Compound	Space group	System	Functional	Remark	Result	measured
CN3Nb2Ti2	Pmmm	uniaxial strain ∥ [010]: -0.5%	DFT-PBEsol	-	DOS near EF (about ±0.2 eV) 0.399 states/eV per atom; strain energy per atom 0.595 meV/atom; longitudinal stress in uniaxial tension (+) or compression (−) -3.291 GPa	-
CsCl-type RbBr	Pm-3m	-	DFT-PBE	-	calculated bandgap 3.92 eV	RbBr (NaCl structure, Fm-3m): band gap 7.2 eV
cubic dicalcium stannide	-	-	DFT-PBEsol	-	crystallographic density Dx 3.167 g/cm³; mean nearest-neighbour (NN) spacing 3.235 angstrom; cell parameter a 7.472 angstrom; avg. NN distance at the Ca site (4 neighbors) 3.235 angstrom	Ca2Sn (Pnma): density 3.47 g/cm³ (single crystal, 273 K)
AlIn3N4	Pm	(100) plane strained biaxially by +1.5%, remaining dimensions unchanged	DFT-PBEsol	-	conduction-band effective mass 0.06 m₀	-
Ti2MoN3	P-3m1	at 20 GPa	DFT-PBEsol	-	cell parameter a 2.899 angstrom; lattice parameter c 7.368 angstrom; crystallographic density Dx 7.235 g/cm³; mean nearest-neighbour (NN) spacing 2.064 angstrom; shortest N–neighbor distance in the first coordination shell 2.047 angstrom; maximum first-shell N–neighbour separation r_max 2.124 angstrom	-
AsGa3Sb2	P3m1	-	PW91	-	calculated bandgap 0.00 eV	-
Ga3InSe2Te2	P3m1	uniaxial strain ∥ [0001]: +2%	DFT (LDA)	-	cell volume per atom 27.9 Å^3/atom	-
GeHgSe2	-	freestanding sheet	DFT-HSE06	doubtful: the step to a band edge, which was taken from another method's bands, may not hold here	calculated bandgap 0.50 eV	-
alpha-titanium(III) oxide	-	(0001) in-plane biaxial strain of +3%	WC	doubtful	DOS near EF (about ±0.2 eV) 0.318 states/eV per atom	-
Co2FeNi	C2/m	uniaxial strain ∥ [010]: +1.5%	DFT-PBE	-	total magnetic moment per atom 1.65 μB per atom	-
wurtzite aluminum arsenide	P63mc	-	DFT-PBE	-	static dielectric constant 11.6	AlAs (zincblende, F-43m): static permittivity 10.1 (298 K)
As3BIn2	Imm2	-	DFT-PBEsol	-	formation enthalpy 0.03 eV/atom	-
AuBiS2	P3m1	-	RPBE	-	DOS near EF (about ±0.2 eV) 0.264 states/eV per atom; Fermi velocity averaged over the Fermi surface 5.314 10⁵ m/s	-
Cd5S4Te	I-4m2	-	DFT-HSE06	-	calculated minimum direct band gap 1.489 eV	CdS0.8Te0.2 (alloy, wurtzite, P63mc): optical gap 2.0 eV (film, direct allowed transition, optical transmission)
cubic barium zirconate	Pm-3m	(110) in-plane biaxial strain of -1.2%	rigid-ion Morse (force field)	-	min. optical phonon freq. at Γ (imag. as negative) 133.2 cm^-1	-
BaSrTi2O6	P4/mmm	-1.2% uniaxial strain along [100]	PET-OMAD-S (machine-learned potential)	-	strain energy per atom 1.554 meV/atom; longitudinal stress in uniaxial tension (+) or compression (−) -3.436 GPa	-
ZnAl2O4 spinel	Fd-3m	+3% biaxial strain in the (001) plane	DFT-PBE	doubtful	directional harmonic mean hole mass ⟨1/mh*⟩⁻¹ 0.939 m₀	-
zinc tetraphosphide	P41212	uniaxial strain ∥ [100]: -2.4%	MACE-MPA-0 (machine-learned potential)	-	strain energy per atom 1.457 meV/atom; longitudinal stress in uniaxial tension (+) or compression (−) -1.924 GPa	-
shandite-type Pb2Pd3S2	-	uniaxial strain ∥ [11-20]: +2%	DFT-PBEsol	-	cell volume per atom 20.2 Å^3/atom	-
LaPt4Si4Y	Cmmm	-	PET-OMAD-S (machine-learned potential)	-	polycrystalline shear modulus in the Voigt-Reuss-Hill approximation 31.30 GPa; polycrystalline Young's modulus (Hill) 87.51 GPa; Hill-averaged Poisson ratio 0.398; isotropic aggregate VP 4.212 km s⁻¹; aggregate shear-wave velocity VS 1.735 km s⁻¹; Debye temperature (elastic) 223.5 K	-
N2SrZr	P4/nmm	at 20 gigapascals	revTPSS	-	conduction-band effective mass 0.26 m₀	-
Cd3Mg2O5	Imm2	-	optB88-vdW	-	formation enthalpy -1.91 eV/atom	-
palladium	-	(001) in-plane biaxial strain of -1%	GFN1-xTB (tight binding)	-	cell volume per atom 15.8 Å^3/atom	unstrained Pd (Fm-3m): volume 14.75 Å³/atom (diffraction)
AsIn4P2Sb	R3m	(0001) in-plane biaxial strain of -0.8%	GFN1-xTB (tight binding)	-	cell volume per atom 28.4 Å^3/atom	-
CsCl-type CoTi	-	-	DFT-PBE	-	total magnetic moment per atom 0.42 μB per atom	-
Br2N2NbW	P-6m2	-	DFT-PBEsol	-	crystallographic density Dx 8.488 g/cm³; mean nearest-neighbour (NN) spacing 2.367 angstrom; cell parameter a 3.108 angstrom; lattice parameter c 10.86 angstrom; avg. NN distance at the W site (6 neighbors) 2.625 angstrom	-
CdCu2O4Sn	P-3m1	(0001) in-plane biaxial strain of +1.5%	PW91	-	total magnetic moment per atom 0.00 μB per atom	-
HfN4Sn2	Pm	fixed GeSn2N4 cell	DFT-HSE06	-	calculated minimum direct band gap 2.234 eV	-
CoNi4Si10	I4/m	+2% biaxial strain in the (001) plane	MACE-MPA-0 (machine-learned potential)	-	cell volume per atom 13.5 Å^3/atom	-
Ni2CuSn	R3m	-1% biaxial strain in the (0001) plane	DFT-PBEsol	-	DOS near EF (about ±0.2 eV) 0.463 states/eV per atom; strain energy per atom 2.538 meV/atom; mean biaxial stress (tension positive) -3.251 GPa	-
Mo2Se3Te5W2	P3m1	-	PET-OMat-S (machine-learned potential)	doubtful: it includes the strain energy of another functional's geometry	formation enthalpy -0.31 eV/atom	-
zinc-blende ZnSe	F-43m	-2.4% uniaxial strain along [110]	MACE-MPA-0 (machine-learned potential)	-	cell volume per atom 23.5 Å^3/atom	unstrained ZnSe (F-43m): volume 22.76 Å³/atom (diffraction)